cubic MoNi2Sn (Fm-3m) (+0.5% biaxial strain in the (001) plane) was studied in LDA (VWN), where its total magnetic moment per atom equals 0.16 μB/atom. cubic YNiBi (F-43m) (on the lattice of YPdBi) was studied in vdW-DF2, where its total magnetic moment per atom equals 0.00 μB/atom. Fe4CoNi (Pm) (+4.5% shear strain between [100] and [010]) was studied in vdW-DF-C09, where its total magnetic moment per atom equals 2.05 μB/atom. Within mBJ, rhombohedral MnSnO3 (R-3) (on the lattice of MnGeO3) is found to have a total magnetic moment per atom of 0.00 μB/atom. When Co2MnGa (Fm-3m) is measured, the saturation moment per atom is 1.012 μB (L21 full Heusler (Cu2MnAl type), magnetometry). Within GGA-PBE, Heusler Co2MnGa (Fm-3m) is found to have a total magnetic moment per atom of 1.02 μB/atom. Within PBE+U, triclinic Sr2Mn7F18 (P-1) is found to have a total magnetic moment per atom of 0.18 μB/atom. Within PBE+D3(BJ), orthorhombic VSeClBr (Imm2) is found to have a total magnetic moment per atom of 0.27 μB/atom. monoclinic NaCu3F7 (C2/c) (-3% biaxial strain in the (010) plane) was studied in GGA-PBE (remark: doubtful), where its total magnetic moment per atom equals 0.09 μB/atom. Co2AgPd (P2/m) (spins ferromagnetic) was studied in GGA-PBEsol, where its total magnetic moment per atom equals 0.93 μB/atom. Ti3VO8 (P-4m2) (at 5 GPa) was studied in GGA-PBEsol, where its total magnetic moment per atom equals 0.08 μB/atom. CoCu (P3m1) (+0.75% biaxial strain in the (0001) plane) was studied in r²SCAN, where its total magnetic moment per atom equals 0.90 μB/atom. NaCl-type HoBi was studied in LDA (remark: not the ground state), where its total magnetic moment per atom equals 1.97 μB/atom.